Simulation summary

DFT-HSE06 gives InAl₂PAs₂ (space group #156) (under uniaxial strain of +2% in the [0001] direction, other dimensions fixed) a calculated band gap of 1.56 eV.
DFT-HSE06 gives CsRb2Ir3S6 (space group Cm) a calculated band gap of 2.33 eV.
B3LYP gives monoclinic Cu₂SiS₃ (space group #9) a calculated band gap of 2.82 eV. When Cu2SiS3 (Cc) is measured, the band gap is 2.56 eV (powder).
DFT-r2SCAN gives V₃Cr (space group #123) (lattice parameters set to Ta₃Cr values) (remark: doubtful) a calculated band gap of 0.00 eV.
optB88-vdW predicts that HfSSe (space group #156) (P = 6 GPa) has a calculated band gap of 0.18 eV.
r2SCAN+SOC predicts that ordered Ca₂Sb₀.₅As₀.₅ (space group #123) has a calculated band gap of 0.00 eV.
PBEsol+D3(BJ) gives ZnHgSnGeP₄ (space group #82) a calculated band gap of 0.69 eV.
DFT-HSE06 predicts that MoPtAl₂ (space group #123) (biaxially strained by -3% in the (001) plane) has a calculated band gap of 0.00 eV.